We ran MACE-MPA-0+D3(BJ) (machine-learned potential) on GeTeO4 in Cmmm (remark: without LO-TO splitting) and found that its highest zone-center phonon is 634 cm⁻¹. When the Pt-Al compound PtAl4 in Ccce is calculated with LDA, the density is 5.898 g/cm³, the mean distance to the nearest neighbour is 2.511 Å, the lattice constant a is 5.520 Å, the lattice constant b is 11.43 Å, the lattice constant c is 5.409 Å and the mean distance from the Al site to its 2 nearest neighbours is 2.531 Å. When ordered Hf0.25Zr0.75O2 in I-42m (biaxially strained by -0.8% in the (110) plane) is calculated with PBE, the strain normal to the (110) plane is 0.616 %. When the Ir-Al compound IrAl3 in Pmm2 is calculated with BLYP, the formation energy is -0.48 eV per atom. We ran PET-OMAD-S (machine-learned potential) on the Ti-Ru compound TiRu in Pm-3m (same cell size and shape as ZrRu) and found that its shear modulus (Hill average) is 64.87 GPa, its Young's modulus (Hill average) is 161.6 GPa, its elastic constant C11 is 248.4 GPa, its elastic constant C12 is 34.43 GPa, its elastic constant C44 is 45.85 GPa and its Poisson's ratio (Hill average) is 0.245. We ran PET-OMAD-S (machine-learned potential) on rock salt ScP and found that its volume is 18.0 Å³ per atom. When ScP (Fm-3m) is measured, the volume is 18.74 Å³/atom (diffraction). When wurtzite ZnSe in P6_3mc is calculated with PBEsol (remark: doubtful), the shear modulus (Hill average) is 27.97 GPa, the Young's modulus (Hill average) is 73.88 GPa, the elastic constant C11 is 107.9 GPa, the elastic constant C12 is 53.16 GPa, the elastic constant C13 is 41.88 GPa and the elastic constant C33 is 128.5 GPa. Measurements on ZnSe (F-43m) find a shear modulus of 29.1 GPa and a Young's modulus of 71 GPa (298 K, Irtran 4). We ran PBEsol on defect chalcopyrite CdAl2S4 in I-4 (biaxially strained by +1.2% in the (110) plane) and found that its energy relative to the unstrained cell is 1.460 meV/atom and its mean in-plane stress, positive in tension is 0.983 GPa.